1. ZrGe2O6 (P42/mnm, tetragonal): G0W0 with spin-orbit coupling calculated VBM–CBM gap 5.02 eV
2. LuFe4B (P6/mmm, hexagonal): DFT (r2SCAN) maximum on-site magnetic moment 2.77 Bohr magnetons, net magnetization 1.28 T, abs(P(E_F)) 6 %, energy by which FM order is favored over the best competing order 26 meV per magnetic atom; vs experiment: saturation moment per atom 0.87 μB (CeCo4B type, 4.2 K)
3. Nb5H4 (Cccm, orthorhombic): DFT (r2SCAN) volume per atom 11.2 Å^3/atom
4. InGeTe3 (R-3, rhombohedral): r2SCAN+rVV10 volumetric mass density 5.95 g/cm3, signed distance to the hull of all other phases (positive above) -26 meV atom⁻¹, cohesive energy E_c 3.11 eV atom⁻¹
5. perovskite RbMnF3 (Pm-3m): PBEsol+DMFT at 600 K, paramagnetic largest DMFT instantaneous on-site magnetic moment (z component) 4.92 Bohr magnetons, max. long-lived local moment m_z (DMFT, PM phase) 4.91 Bohr magnetons, paramagnetic DFT+DMFT gap 6.26 eV
6. CaMnGe (P4/nmm, tetragonal): PBEsol+DMFT at 600 K with a fixed double counting magnetic-ion character at the poorer band edge in DMFT, set to 0 if gapless or if a wide band determines the gap 0.00 %, mean persistent Mn moment (DMFT) 3.52 Bohr magnetons
7. TlPbSe2 (Pmmn): HSE06 with spin-orbit coupling calculated VBM–CBM gap 0.00 eV
8. RbBiSe2 (R-3m, rhombohedral): r2SCAN+rVV10 energy to release solid Se 1.05 eV per Se atom
9. ZrTaSb (I4/mmm, tetragonal): DFT (r2SCAN) volumetric mass density 10.35 g/cm3, signed distance to the hull of all other phases (positive above) 13 meV atom⁻¹, cohesive energy E_c 5.94 eV atom⁻¹, density of states at the Fermi energy 0.45 per eV per atom
10. Mn2B3 (Cmcm, orthorhombic), u: 6.0, j: 0.5, double counting: fixed, bands: r2scan, kelvin: 600: r2SCAN+DMFT at 600 K with U = 6 eV, J = 0.5 eV and a fixed double counting, paramagnetic PM-state E_gap (DMFT) 0.0 eV, max. long-lived local moment m_z (DMFT, PM phase) 0.87 Bohr magnetons, largest DMFT instantaneous on-site magnetic moment (z component) 1.94 Bohr magnetons
11. Ca2Sb (I4/mmm, tetragonal): r2SCAN+rVV10 volume per atom 31.2 Å^3/atom; vs experiment: Ca2Sb (I4mm): volume 30.04 Å³/atom (diffraction)
12. iron disilicide (FeSi2) (Fm-3m, cubic): DFT (r2SCAN) net magnetic moment μ 0.00 μ_B/atom
13. Pt2Bi3 (P63/mmc): DFT (r2SCAN) E_f -0.20 eV atom⁻¹
14. Si3As4 (P-43m, cubic), light: lamp, lifetime: 1, gap: G0W0, bands: semilocal: G0W0@r2SCAN, with r2SCAN's spin-orbit correction calculated band gap E_g in the photovoltaic cell 1.09 eV
15. Sc2TeS2 (Immm, orthorhombic): diffusion Monte Carlo on cohesion (with LDA's fixed nodes, against r2SCAN) diffusion Monte Carlo correction to the cohesive energy -0.06 eV atom⁻¹
16. MgInF5 (C2/c, monoclinic): r2SCAN+rVV10 volume per atom 12.9 Å^3/atom